Calculated properties

ZrWSn₂Se₈ (C2/m)
functional: LDA
volume per atom: 24 Å^3/atom

Cd2MgZnSeTe3 (Pm), 1 + 1 superlattice
functional: PET-OMat-S (machine-learned potential)
volume per atom: 32 Å^3/atom

FeBr2, sheet, two layers, parallel, Br over Br
functional: rev-vdW-DF2
density of states within about 0.2 eV of the Fermi energy: 0.935 states/eV per atom
electron spin polarization in an energy window around EF: -100 %
maximum atom-resolved spin moment: 3.451 μB
binding energy per unit area between the two layers: 0.163 J m-2

fcc Ru
functional: PBE
volume per atom: 14 Å^3/atom
experiment: Ru (P63/mmc): volume 13.55 Å³/atom (diffraction)